First-principles data

crystal, symmetry, experiment, functional, result
calcium zinc oxysulfide (CaZnOS), P6_3mc, "optical gap 4.5 eV (the peak of the host exciton's band, not its onset, at 10 K, by luminescence excitation spectroscopy, on a powder)", HSE06, calculated VBM–CBM gap 4.04 eV
Cs2AlH5, I4mm, -, r2SCAN, average volume per atom 20.4 Å³ per atom